Calculated properties

## Mg5VO6 (R-3m)
r²SCAN results
bulk modulus K: 168 GPa

## monoclinic Mo₂LaO₆ (C2/m)
r2SCAN+U results
bulk modulus K: 166 GPa

## tetragonal CrMo₃ (P4/nmm), (111) surface
r²SCAN results
surface energy σ: 3.00 J m-2

## orthorhombic Pd₃Nd₂Sb₄ (Pcca)
r2SCAN+rVV10 results
formation energy from the elements: -0.93 eV/atom

## tetragonal AlZr₆Ge (P4₂)
r²SCAN results
formation energy from the elements: -0.41 eV/atom

## rhombohedral OsTlO₃ (R-3)
r2SCAN+rVV10 results
energy gain of the lowest magnetic state found (collinear or noncollinear) over the trial's own order: 0.0 meV per magnetic atom
stabilisation energy of non-collinear magnetic order at fixed crystal structure: 0.0 meV per magnetic atom
noncollinear (NCL) energy gain ΔE vs. the lowest collinear (CL) state: 0.0 meV per magnetic atom
energy lowering from the most stable planar or collinear to a non-coplanar spin structure: 0.0 meV per magnetic atom
stabilisation of the most favourable collinear or non-collinear magnetic structure with respect to FM: 280 meV per magnetic atom
magnetisation with non-collinear order allowed: 0.00 T

## cubic IrHfRb₂O₆ (Fm-3m)
r²SCAN results
shear modulus μ: 112 GPa
Young modulus: 276 GPa

## Cu2MoO5 (I41/a)
r2SCAN+U results
bulk modulus K: 102 GPa

## CaAl2HfO6 (Pbca)
r²SCAN results
density: 4.94 g cm⁻³
decomposition energy (negative if stable): 18 meV atom⁻¹
crystal binding energy relative to isolated atoms: 6.74 eV/atom

## Au3AlO4 (P-1)
HSE results
calculated min. direct gap: 1.11 eV

## trigonal WZn₃O₅ (P3)
r²SCAN results
V/N: 11.3 Å³/atom

## cubic Ta₃ScN₆ (Ia-3), (111) surface
r²SCAN results
surface energy σ: 1.30 J m-2

## rhombohedral VSn₂ZnO₆ (R3)
r2SCAN+U results
remark: the magnetic order is undecided
net spin moment: 0.00 μB/atom

## orthorhombic Sc₄Si₃ (Pnma)
r²SCAN results
formation energy from the elements: -0.75 eV/atom

## Ba2MnF7 (C2/c)
r2SCAN+U results
formation energy from the elements: -3.67 eV/atom

## tetragonal Ga₃MnTi₄ (P4/mmm), (100) surface
r²SCAN results
surface energy σ: 1.88 J m-2

## Au2(O2)F6 (I41/a)
r2SCAN+rVV10 results
V/N: 16.1 Å³/atom

## SrSc2IrO6 (P21/c)
r²SCAN results
net spin moment: 0.00 μB/atom

## tetragonal MoTiCrO₆ (P4₂nm)
r2SCAN+U results
V/N: 10.5 Å³/atom

## triclinic AlScCa₃Sb₄ (P1)
r²SCAN results
density: 4.26 g cm⁻³
decomposition energy (negative if stable): 58 meV atom⁻¹
crystal binding energy relative to isolated atoms: 3.66 eV/atom

## IrSF (Pmmn)
r2SCAN+rVV10 results
formation energy from the elements: -0.96 eV/atom

## vacancy-ordered double perovskite SnCs₂Cl₆
HSE results
calculated band gap: 4.03 eV
expt.: optical gap 3.97 eV (cubic vacancy-ordered double perovskite, powder, UV-visible reflectance/absorption)

## triclinic WHfO₅ (P-1)
r2SCAN+rVV10 results
net spin moment: 0.00 μB/atom

## tetragonal ordered In₀.₅Al₁.₅O₃ (P4₂/mcm)
r²SCAN results
density: 4.77 g cm⁻³
decomposition energy (negative if stable): 176 meV atom⁻¹
crystal binding energy relative to isolated atoms: 5.79 eV/atom